When RuNiSi4 (R-3m) (at 2.5 GPa) is calculated with DFT (PBEsol), the unit-cell parameter a is 3.840 angstrom, the cell length c is 19.31 angstrom, the density is 5.496 g cm⁻³, the nearest-neighbor distance averaged over all atoms is 2.339 angstrom and the mean Ni-site bond distance (CN = 8) is 2.341 angstrom.
When monoclinic NaMgBO$_{3}$ (C2/c) is calculated with DFT (PBEsol), the unit-cell parameter a is 5.005 angstrom, the b is 8.817 angstrom, the cell length c is 5.510 angstrom, the density is 2.947 g cm⁻³, the nearest-neighbor distance averaged over all atoms is 1.685 angstrom and the ∠(a, c) of the conventional cell is 100.4 deg. In experiments on it, a = 5.013, b = 8.801, c = 5.528 Å (295 K, powder X-ray diffraction, on the paper's own axes).
When B20 MnSi is calculated with DFT (PBEsol), the unit-cell parameter a is 4.470 angstrom, the density is 6.173 g cm⁻³, the nearest-neighbor distance averaged over all atoms is 2.258 angstrom, the minimum first-shell distance around Mn is 2.258 angstrom and the maximum first-shell bond length around manganese is 2.742 angstrom. In the lab, it shows a = 4.557 Å (cubic) and a density of 5.9 g/cm³ (288 K).
When Al4Te2SeS (P3m1) (at 2 GPa) is calculated with PBE+D3(BJ), the unit-cell parameter a is 3.813 angstrom, the cell length c is 15.93 angstrom, the density is 3.927 g cm⁻³, the nearest-neighbor distance averaged over all atoms is 2.495 angstrom, the minimum first-shell distance around Te is 2.604 angstrom and the maximum first-shell bond length around tellurium is 2.605 angstrom.